DFT results

r2SCAN meta-GGA predicts that CaPdF₆ (R3̄m, No. 166) has a main component Vzz of the EFG tensor at Ca of 0.29 ×10²¹ V/m², an EFG asymmetry parameter η at the Ca site of 0.00, an absolute value of eQV_zz/h at the calcium nucleus of 0.287 MHz, a highest-frequency Ca NQR line of 0.062 MHz, a main component Vzz of the EFG tensor at F of 21.0 ×10²¹ V/m² and an EFG asymmetry parameter η at the F site of 0.31.
HSE06 hybrid DFT gives hexagonal perovskite Ba₃YbRu₂O₉ a calculated band-gap energy of 1.37 eV.
In experiments on TiZn3 (Pm-3m), the volume is 15.20 Å³/atom (diffraction). r2SCAN meta-GGA gives Cu3Au-type TiZn₃ a cell volume per atom of 14.6 Å^3/atom.
r2SCAN meta-GGA gives AuTi2S4 (Fd-3m) a mean Au Bader volume of 23.2 Å3, a mean Ti Bader volume of 9.4 Å3 and a mean S Bader volume of 23.2 Å3.